When Ba₂I₂MgS₂ (space group I4/mmm, No. 139) is calculated with TASK, the direction-averaged hole mass mh (harmonic mean) is 0.869 mₑ.

We ran r²SCAN on C15 Ir₂La and found that its theoretical density is 15.22 g cm⁻³, its average distance from each atom to its closest neighbor is 2.880 Å, its unit-cell parameter a is 7.702 Å and its average Ir-site bond length (6 nearest neighbors) is 2.723 Å. When it is measured, a = 7.694 Å (single crystal, single-crystal X-ray diffraction).

When RuTaV₂ (space group F4̄3m, No. 216) is calculated with r²SCAN, the room-temperature resistivity is 10.2 μΩ-cm.

We ran PBEsol+U on Br₂Cl₄Cs₂Mn (space group I4/mmm, No. 139) (remark: doubtful: the gap is so narrow that the bands may be inverted) and found that its direction-averaged hole mass mh (harmonic mean) is 1.369 mₑ.

We ran r2SCAN+rVV10 on Ag₃Cu (space group P4/mmm, No. 123) (remark: doubtful) and found that its Fermi-surface average of vF is 10.48 10⁵ m/s.

We ran PBEsol on Cd₄HgSeTe₄ (space group R3m, No. 160) (biaxial ε∥ = +0.75%, (0001) plane) and found that its lowest zone-center optical phonon frequency (negative if imaginary) is 18.31 cm^-1.

When Sb₄Se₅Te (space group Cm, No. 8) is calculated with LDA, the lowest zone-center optical phonon frequency (negative if imaginary) is 49.40 cm^-1.

We ran N12 on Ac₂CdO₄ (space group I4/mmm, No. 139) and found that its formation energy is -2.43 eV/atom.

We ran HSE06 on Al₂InNSb₂ (space group Cm, No. 8) and found that its formation energy is -0.25 eV/atom.

When O₄SnV (space group I4₁md, No. 109) is calculated with vdW-DF-cx, the density of states N(E) averaged over approximately EF ± 0.4 eV is 0.339 states/eV per atom, the spin polarization around the Fermi energy is 96.14 % and the highest spin magnetic moment among all atomic sites is 0.966 Bohr magnetons.

We ran vdW-DF-cx on TiAuAl2 (space group P4/mmm) and found that its calculated Eg is 0.00 eV.

We ran r²SCAN on VTiSi (space group I4/mmm) and found that its theoretical density is 4.909 g cm⁻³, its average distance from each atom to its closest neighbor is 2.479 Å, its unit-cell parameter a is 3.529 Å, its c-axis lattice parameter is 13.79 Å and its average V-site bond length (5 nearest neighbors) is 2.533 Å.

We ran PBEsol on HfIr₂Sc₃ (space group Fmm2, No. 42) (at the lattice parameters of HfSc₃Co₂) and found that its lowest zone-center optical phonon frequency (negative if imaginary) is 83.48 cm^-1.

When thallium aluminum molybdate (space group P3̄m1, No. 164) is calculated with HSE06+BSE, the EB of the lowest-lying direct exciton is 2.006 eV, the lowest bright exciton energy is 3.817 eV and the n(589 nm) with excitonic effects is 2.010.

When Ba₃CaTe₄ (space group Cmmm, No. 65) (biaxial ε∥ = +1%, (001) plane) is calculated with LDA, the strain energy is 1.463 meV per atom and the average of the two in-plane principal stresses (tension taken as positive) is 0.659 GPa.

We ran r²SCAN on InZnAs2 (space group P2/m) and found that its average Zn-site bond length (6 nearest neighbors) is 2.713 Å.

When CuMo₂O₈Y (space group P1̄, No. 2) is calculated with AM05, the CBM effective mass is 1.32 mₑ.

We ran PBEsol on ScV3O6 (space group R3) and found that its density of states N(E) averaged over approximately EF ± 0.4 eV is 0.639 states/eV per atom, its spin polarization around the Fermi energy is 79.09 %, its GH is 70.44 GPa, its Young's modulus (Voigt–Reuss–Hill average) is 191.4 GPa, its maximum zone-centre phonon frequency ω_max of the modelled cell is 568.1 cm^-1 and its highest spin magnetic moment among all atomic sites is 1.602 Bohr magnetons.

We ran r2SCAN+D3(BJ) on S₃SeVW (space group P3m1, No. 156) and found that its lowest zone-center optical phonon frequency (negative if imaginary) is 30.68 cm^-1.

When Al₄AsBi₂Sb (space group P2/m, No. 10) is calculated with LDA, the cell volume per atom is 22.5 A^3/atom.

We ran HSE06 on H₄MgNa₂ (space group I4/mmm, No. 139) and found that its calculated Eg is 4.54 eV.

When C₄Nb₂TiW (space group Pmm2, No. 25) is calculated with PBEsol, the formation energy is -0.19 eV/atom.

We ran DD-RSH-CAM on magnesium oxide (+2.25% axial strain in the [111] direction) and found that its calculated min. direct gap is 8.216 eV. When unstrained MgO (rock-salt, Fm-3m) is measured, the band gap is 7.8 eV (approximate).

We ran LDA on CoNi₃Pd₂ (space group P3m1, No. 156) (at the lattice parameters of CoNi₃Cu₂) and found that its density of states N(E) averaged over approximately EF ± 0.2 eV is 1.303 states/eV per atom, its spin polarization around the Fermi energy is -51.94 % and its highest spin magnetic moment among all atomic sites is 1.564 Bohr magnetons.